How well do first-principles methods describe KNiCl3 (P63cm)?

Volume: calculated: r²SCAN+U 24.12 Å³/atom; r²SCAN+U+rVV10 23.3 Å³/atom | expt.: 23.80 Å³/atom (diffraction)